DFT results

| Crystal | Symmetry | Method | Elastic constant C33 [GPa] | Elastic constant C44 [GPa] | Elastic constant C66 [GPa] | measured |
|---|---|---|---|---|---|---|
| rock-salt lanthanum monosulfide | - | rVV10 | 193 | 22.0 | 22.0 | - |
| α-BiB3O6 | C2 | optB86b-vdW | 125 | 17.9 | 70.9 | - |
| zinc telluride | F-43m, no. 216 | MS2 | 71.5 | 34.2 | 34.2 | C44 = 30.8 GPa (cubic) |
| antifluorite lithium oxide | - | vdW-DF-cx | 198 | 57.4 | 57.4 | C44 = 59 GPa (300 K, inelastic neutron scattering) |
| gamma-copper(I) bromide | F-43m, no. 216 | MS2 | 56.8 | 16.5 | 16.5 | C44 = 14.7 GPa |
| C15 ZrFe2 | Fd-3m | BLYP | 192 | 65.2 | 65.2 | - |
| body-centered cubic niobium | - | revPBE+D3 | 274 | 19.6 | 19.6 | C44 = 29 GPa (bcc, single crystal, 300 K, adiabatic) |
| delta-molybdenum mononitride | P6_3mc, no. 186 | vdW-DF-cx | 775 | 280 | 184 | - |